DFT results

InGaS2 (I222) | HSE06@PBE | calculated minimum vertical band gap 0.748 eV
cubic ordered Sn0.75Si0.25C (No. 215), -0.75% biaxial strain in the (001) plane | HSE06@PBE | calculated minimum vertical band gap 2.356 eV
CdBiS2Cl (Pnma), -2% biaxial strain in the (100) plane | HSE06@PBE | calculated minimum vertical band gap 2.997 eV
TiSn2GeO8 (P-1) | LDA+U | calculated minimum vertical band gap 1.998 eV
monoclinic SnGe2O6 (No. 5), -1% biaxial strain in the (010) plane | GGA-PBE | calculated minimum vertical band gap 2.614 eV
alpha-dicalcium silicate (No. 164) | HSE06@PBE | calculated minimum vertical band gap 6.023 eV
monoclinic Al3Ga2InP6 (No. 6) | PBE0@PBE | calculated minimum vertical band gap 2.857 eV
Ga3AlO6 (Cm), -1% uniaxial strain along [001] | PBE+D3(BJ) | calculated minimum vertical band gap 2.801 eV; vs experiment: Al0.5Ga1.5O3 (alloy, monoclinic beta, C2/m): band gap 5.15 eV (film, XPS energy loss onset)
trigonal ordered In0.5Al0.5As0.5Sb0.5 (No. 156) | MS2 | calculated minimum vertical band gap 0.332 eV
tetragonal ordered CdSe0.5S0.5 (No. 115), +1.5% biaxial strain in the (001) plane | GW (G₀W₀@LDA) | calculated minimum vertical band gap 1.338 eV
cadmoselite (cadmium selenide), +2.4% biaxial strain in the (0001) plane | HSE06 | calculated minimum vertical band gap 1.063 eV; vs experiment: unstrained CdSe (P63mc): band gap 1.74 eV (300 K)
Pt3TeSSe4, freestanding sheet, +1.6% uniaxial strain along a shortest lattice vector, other dimensions held | HSE06@PBE | calculated minimum vertical band gap 1.733 eV
InAlAs2 (F-43m), on the lattice of InAlP2 | PBE0 | calculated minimum vertical band gap 2.260 eV
GeBi2Te4, freestanding sheet | MS2 | calculated minimum vertical band gap 0.645 eV
SnC (P63mc), +1.5% uniaxial strain along [1-100] | HSE03 | calculated minimum vertical band gap 1.493 eV
tetragonal ordered Ge0.25Sn0.75O2 (No. 115) | HSE06 | calculated minimum vertical band gap 3.022 eV